Simulation summary

Compound & Symmetry & System & Theory & Remark & Result & expt. \\
\hline
Y2Ti2O3S3 & P-4m2 & at 7.5 GPa & GGA-PBEsol & - & V/N 15.5 Å3/atom & - \\
Mg$_2$PrNiAu & P4/nmm & - & GGA-PBE & - & V/N 21.3 Å3/atom & - \\
alpha-Sn & Fd-3m & - & GGA-PBEsol & without LO-TO splitting & highest-frequency Γ mode without LO–TO splitting 184 1/cm & Sn (alpha (diamond cubic), Fd-3m): highest zone-centre phonon 196.7 cm⁻¹ (film, 300 K, Raman mapping) \\
Ti$_2$CN & Cmmm & +3% shear strain between [100] and [010] & r2SCAN meta-GGA & - & density of states within about 0.4 eV of the Fermi energy 0.295 states/eV per atom; total energy per atom referenced to zero strain 6.011 meV/atom; tangential stress 6.547 GPa & - \\